{"compound": "Cu2CdSiSe3Te", "space_group": "Cm", "method": "GGA-PBEsol", "lowest optical-branch frequency at the BZ center (negative for an imaginary mode) [cm-1]": 42.42}
{"compound": "titanium diselenide", "space_group": "P6_3mc", "system": "-1.6% biaxial strain in the (0001) plane", "method": "rVV10", "lowest optical-branch frequency at the BZ center (negative for an imaginary mode) [cm-1]": 20.81}
{"compound": "Zn2STe", "space_group": "P3m1", "system": "+2% uniaxial strain along [11-20]", "method": "GW (G0W0 from HSE06)", "calculated energy band gap [eV]": 1.69, "experiment": "unstrained ZnS0.5Te0.5 (alloy): band gap 2.36 eV"}
{"compound": "PdAu2Ga", "space_group": "Fmmm", "method": "PET-OMat-S (machine-learned potential)", "formation energy [eV/atom]": -0.29}
{"compound": "Mg2CdZnS4", "space_group": "Amm2", "method": "MACE-MPA-0 (machine-learned potential)", "formation energy [eV/atom]": -1.06}
{"compound": "LuZnAsO", "space_group": "P4/nmm", "method": "GGA-PBEsol", "remark": "without LO-TO splitting", "highest-frequency Γ mode without LO–TO splitting [cm-1]": 523}
{"compound": "InSn", "space_group": "P4/mmm", "system": "-2% uniaxial strain along [100]", "method": "r2SCAN+SOC", "calculated energy band gap [eV]": 0.00, "experiment": "unstrained InSn (phase not stated): band gap 0 eV (a metal, no gap)"}
{"compound": "HfZrTiS6", "space_group": "P3m1", "system": "+1.5% uniaxial strain along [11-20]", "method": "HISS", "remark": "doubtful: the cells may differ in a second way, such as a distortion that only some of them made, so their differences needn't come from the stated change", "calculated smallest valence-to-conduction band gap at the same k-point [eV]": 1.628}
{"compound": "Mg2PN3", "space_group": "Cmc21", "system": "+0.5% uniaxial strain along [001]", "method": "r2SCAN meta-GGA", "lowest optical-branch frequency at the BZ center (negative for an imaginary mode) [cm-1]": 239.4, "relative permittivity εr (electronic contribution, averaged over directions)": 3.971, "n∞ (orientational average)": 1.993}
{"compound": "Ga2BiPO8", "space_group": "Cmmm", "method": "r2SCAN+D4", "volume [Å³/atom]": 10.0}
{"compound": "Mg2Cd3S5", "space_group": "R3m", "system": "+0.75% biaxial strain in the (0001) plane", "method": "MS1", "volume [Å³/atom]": 24.8}
{"compound": "Mg4InNbO8", "space_group": "F-43m", "method": "DFT-LDA", "remark": "doubtful: it includes the strain energy of another functional's geometry", "formation energy [eV/atom]": -2.80}
{"compound": "Nb4N4SO3", "space_group": "P1", "method": "HSE06 hybrid DFT", "calculated energy band gap [eV]": 1.99}
{"compound": "IrAgCu3", "space_group": "Cm", "system": "+2.4% biaxial strain in the (001) plane", "method": "HSE12s", "calculated energy band gap [eV]": 0.00}
{"compound": "Ti3Co2Ga3", "space_group": "P-62m", "method": "BEEF-vdW", "formation energy [eV/atom]": -0.46}
{"compound": "C2I4S2", "space_group": "P2_1/c", "method": "evGW0@r2SCAN", "calculated smallest valence-to-conduction band gap at the same k-point [eV]": 2.917}
{"compound": "LaTiSi", "space_group": "P4/nmm", "method": "mBEEF", "volume [Å³/atom]": 22.4}
{"compound": "CsCl-type cobalt aluminide", "method": "MS-PBEl", "density of states within about 0.2 eV of the Fermi energy [states/eV per atom]": 0.406, "average vF [10⁵ m/s]": 2.883}
{"compound": "CuGaAl", "space_group": "F-43m", "method": "HSE06 hybrid DFT", "remark": "doubtful: it includes the strain energy of another functional's geometry", "formation energy [eV/atom]": -0.13}
{"compound": "Mg3AuAl3Si2", "space_group": "P-62m", "method": "PET-OMat-S (machine-learned potential)", "remark": "without LO-TO splitting", "highest-frequency Γ mode without LO–TO splitting [cm-1]": 334}
{"compound": "Zr3C2", "space_group": "P-3m1", "method": "GGA-PBEsol", "formation energy [eV/atom]": -0.80}
{"compound": "Hf2PtS4Te2", "space_group": "Cm", "method": "r2SCAN+D3(BJ)", "density [g cm⁻³]": 7.229, "average nearest-neighbour interatomic distance [Å]": 2.529, "cell length a [Å]": 18.62, "b lattice parameter [Å]": 3.716, "lattice constant c [Å]": 6.215, "cell angle beta (conventional cell) [deg]": 92.12}
{"compound": "rubidium hexachlorozirconate", "space_group": "P-3m1", "method": "GGA-PBEsol", "static relative permittivity": 10.1}
{"compound": "NaAlS2", "space_group": "C2/c", "system": "on the lattice of InAlS2", "method": "HSE06 hybrid DFT", "lowest optical-branch frequency at the BZ center (negative for an imaginary mode) [cm-1]": 29.90}
{"compound": "PdGa", "space_group": "Pm-3m", "method": "MACE-MPA-0 (machine-learned potential)", "volume [Å³/atom]": 15.0, "experiment": "PdGa (P213): volume 14.68 Å³/atom (295 K, diffraction)"}
{"compound": "V2Pd", "space_group": "P4/nmm", "method": "WC", "remark": "doubtful: it includes the strain energy of another functional's geometry", "formation energy [eV/atom]": -0.19}
{"compound": "Ca4ZnSe5", "space_group": "I-4m2", "method": "GGA-PBEsol", "remark": "without LO-TO splitting", "highest-frequency Γ mode without LO–TO splitting [cm-1]": 272}
{"compound": "AuHg2GaTe4", "space_group": "I-42m", "method": "MACE-MPA-0 (machine-learned potential)", "volume [Å³/atom]": 34.2}
{"compound": "silver metaborate", "space_group": "I-42d", "method": "SCAN+rVV10", "remark": "doubtful", "harmonic average of the effective mass of holes over crystal directions [m_0]": 2.300}
{"compound": "LiYBr4", "space_group": "C2/m", "method": "r2SCAN+D3(BJ)", "formation energy [eV/atom]": -2.19}
{"compound": "Ba5SrB2P2O6", "space_group": "P-6m2", "method": "MS-PBEl", "mixing enthalpy with respect to P63/mmc Sr3BPO3 and P63/mmc Ba3BPO3 [meV atom⁻¹]": -0.362}
{"compound": "CaBi2HfO6", "space_group": "R3", "system": "-2.4% biaxial strain in the (0001) plane", "method": "GGA-PBEsol", "calculated energy band gap [eV]": 3.12}